Simulation summary

Task: estimate the HSE06 result for Ag2In2GaSn3 in C222, No. 21 (+2% biaxial strain parallel to (100)) (remark: doubtful: it relaxed to a cell whose proportions differ from the given one's by over 8%).
Answer: calculated energy band gap 0.00 eV

Task: estimate the PBEsol result for BaGaP2O8 in C2/m.
Answer: density of states within about 0.4 eV of the Fermi energy 0.687 states/eV per atom

Q: What does PBEsol give for Mg4Bi2N in I4/mmm, No. 139?
A: The lowest optical phonon frequency at Γ (imaginary shown as negative) is 54.37 cm⁻¹.

Task: estimate the r2SCAN result for MgCd2Zn2O5 in I-4m2, No. 119 (-1.6% biaxial strain parallel to (001)).
Answer: lattice constant a 3.291 angstrom, cell parameter along the c axis 24.76 angstrom, density 5.695 g/cm³, average nearest-neighbor distance 2.020 angstrom, smallest first-neighbour distance of cadmium 2.192 angstrom and maximum distance from Cd to its first-shell neighbors 2.195 angstrom

When InSe (P63/mmc) is measured, the band gap is 1.34 eV (as the energy of the lowest free exciton, at 17 K, by optical absorption, on a single crystal).
Task: estimate the LDA result for β-InSe (under uniaxial strain of -2% in the [0001] direction) (remark: doubtful: the gap is so narrow that the bands may be crossed or inverted).
Answer: calculated energy band gap 0.08 eV

Q: What does LDA give for CoMn in P4/mmm, No. 123?
A: The magnetic moment per atom is 0.00 μB/atom.

When PbSe0.5Te0.5 (alloy, Fm-3m) is measured, the band gap is 0.3 eV (300 K, optical gap).
Task: estimate the r2SCAN result for Pb2SeTe in R-3m.
Answer: calculated energy band gap 0.89 eV

Task: estimate the r2SCAN result for Ga4NPAs2 in I-42m, No. 121.
Answer: V/N 18.8 A^3/atom

Task: estimate the OFR2 result for V3Nb3Ge2Si in P-62m (at 10 GPa).
Answer: magnetic moment per atom 0.37 μB/atom

Q: What does PBEsol give for Li3PSSe3 in Cm?
A: The incompressibility is 30 GPa.

Q: What does SevenNet-0 (machine-learned potential) give for NiAl2B2 in P4/mbm?
A: The incompressibility is 130 GPa.

Task: estimate the PET-OMat-S (machine-learned potential) result for Pd2Pt2Al in I4/mmm, No. 139.
Answer: V/N 15.0 A^3/atom

Task: estimate the LDA+SOC result for TiFe2Al in P4/mmm.
Answer: density of states within about 0.2 eV of the Fermi energy 1.247 states/eV per atom, largest local spin magnetic moment μ_spin 0.192 Bohr magnetons and maximum absolute site-resolved orbital moment m_orb 0.020 Bohr magnetons

Task: estimate the HSE06 result for Ca3ZnO4 in Amm2, No. 38.
Answer: calculated minimum direct band gap 3.949 eV and median photon energy hν for optical transitions 10.08 eV

Task: estimate the PBEsol+SOC result for SmCo3B in Pm-3m, No. 221 (constrained to the SmRh3B lattice).
Answer: density of states within about 0.2 eV of the Fermi energy 2.772 states/eV per atom, largest local spin magnetic moment μ_spin 5.120 Bohr magnetons and maximum absolute site-resolved orbital moment m_orb 2.325 Bohr magnetons

Q: What does HSE06 give for Ta5Ag in C2/m?
A: The formation energy is 0.14 eV per atom.

Task: estimate the HSEsol result for ScTiNb2Si2 in Ima2, No. 46.
Answer: density of states within about 0.4 eV of the Fermi energy 0.527 states/eV per atom

Q: What does SevenNet-l3i5 (machine-learned potential) give for BaSr4Ca4 in I4/mmm?
A: The lowest optical phonon frequency at Γ (imaginary shown as negative) is 54.94 cm⁻¹.

Task: estimate the HSE06 result for In6AlSb7 in R3m, No. 160 (under uniaxial strain of +1.5% in the [1-100] direction).
Answer: calculated energy band gap 0.41 eV

Measurements on unstrained ZnS (hexagonal (C6v)) find an electron mass of 0.28 m_e (single crystal).
Task: estimate the r2SCAN result for 6H-ZnS (+3% axial strain along [11-20] at fixed cross-section).
Answer: electron band mass 0.19 m₀

Q: What does PBEsol+SOC give for HfTiP in P-62m, No. 189 (under uniaxial strain of +0.5% in the [11-20] direction)?
A: The density of states within about 0.2 eV of the Fermi energy is 0.905 states/eV per atom.

In the lab, Ga2O3 (C2/m) shows a volume of 10.44 Å³/atom (273 K, diffraction).
Task: estimate the r2SCAN result for β-Ga2O3.
Answer: V/N 10.6 A^3/atom

Task: estimate the PBEsol result for Pd4Cu3Sn2 in C2/m, No. 12.
Answer: lattice constant a 8.277 angstrom, b-axis lattice constant 4.027 angstrom, cell parameter along the c axis 8.166 angstrom, density 10.71 g/cm³, average nearest-neighbor distance 2.639 angstrom and ∠(a, c) of the conventional cell 103.5 degrees

Task: estimate the PBEsol result for URhGa5 in P4/mmm, No. 123 (+2.4% axial strain along [100] at fixed cross-section).
Answer: density of states within about 0.2 eV of the Fermi energy 0.658 states/eV per atom, E(ε) − E(0) 7.009 meV/atom and uniaxial stress σ (positive in tension) 5.206 GPa